At the GGA-PBEsol level, N3WY (P2_1/m) shows an energy of formation of -1.11 eV per atom.
According to SevenNet-0 (machine-learned potential), CuF6La (R-3m) has a volume of 12.3 Å³ per atom.
At the MACE-MPA-0 (machine-learned potential) level, GaRh2W (I4/mmm) shows a volume of 14.5 Å³ per atom.
According to r²SCAN, HfIrSi5 (P4/mmm) has a density of states within about 0.2 eV of the Fermi level of 0.500 states/eV per atom.
According to r²SCAN, In2GaAlSb4 (Amm2) (-0.5% biaxial strain in the (001) plane) (remark: without LO-TO splitting) has a top optical phonon of 308 cm⁻¹.
At the HSE level, tin sesquiselenide (Sn2Se3) (R-3m) shows a density of states within about 0.2 eV of the Fermi level of 0.120 states/eV per atom.
According to r²SCAN, As2O8PbTi (C2/m) has a volume of 14.0 Å³ per atom.
According to MACE-MPA-0 (machine-learned potential), Ag2BaS3SeSi (P2_1) has a shear modulus (Hill average) of 14.19 GPa, a Young's modulus (Hill average) of 36.96 GPa, a highest zone-centre vibration of the computed cell of 481.2 cm⁻¹, an energy relative to the Cm order of -2.775 meV/atom, a Poisson's ratio (Hill average) of 0.302 and a longitudinal speed of sound in a polycrystal of 3.259 km/s.
According to BEEF-vdW, Hf3PtS4Te4 (R3m) (using the Re3PtS4Te4 cell parameters) has a density of states within about 0.4 eV of the Fermi level of 0.244 states/eV per atom.
At the GGA-PBEsol level, FeGe2Mn (P4/mmm) shows a bulk modulus of 189 GPa.
According to HSE, BiPt16Sb (C2/m) has a density of states within about 0.4 eV of the Fermi level of 0.736 states/eV per atom.
According to r²SCAN, AlC2Hf4Se (P-6m2) has an energy of formation of -1.08 eV per atom.
At the r²SCAN level, AsLu2Te (P6_3/mmc) shows a volume of 25.0 Å³ per atom.
According to GGA-PBEsol, Mg6Pd8ZnCd (Cmmm) has an energy of formation of -0.65 eV per atom.
At the HSE level, AgRu3Ti8 (P4/mmm) shows a volume of 15.6 Å³ per atom.
At the HSE level, Al2O2ScY5 (Amm2) shows a volume of 20.9 Å³ per atom.
According to MACE-MPA-0+D3(BJ) (machine-learned potential), BiCa2O6Ta (Amm2) has a volume of 21.0 Å³ per atom.
According to evGW0@PBEsol, Ge2SbScTe5 (P3m1) (-2% biaxial strain parallel to (0001)) has a calculated band gap of 0.60 eV.
At the r²SCAN level, CsLaO6Sn2 (P4/mmm) (uniaxial strain ∥ [001]: -1.5%) shows a mean electron mass of 0.22 electron masses.
According to r²SCAN, Ni7Ta (C2/m) (nonmagnetic calculation) has a calculated band gap of 0.00 eV.
At the PBEsol+D3(BJ) level, Li2MgCdSb2 (P-4m2) shows a volume of 22.9 Å³ per atom.
According to r²SCAN, Al4GaAs5 (I-4) has a volume of 22.9 Å³ per atom.
At the optB88-vdW level, pyrite platinum diphosphide shows a volume of 16.1 Å³ per atom. In experiments on it, the volume is 15.40 Å³/atom (diffraction).
According to HSE, Li6N8NbSr4Ta (C2) has an onset of strong absorption (10 per μm) of 4.245 eV, a reflectance at 589 nm of 16.92 %, a refractive index at 589 nm of 2.397, an extinction coefficient at 589 nm of 0.000, a refractive index at 193 nm of 2.699 and an extinction coefficient at 193 nm of 1.624.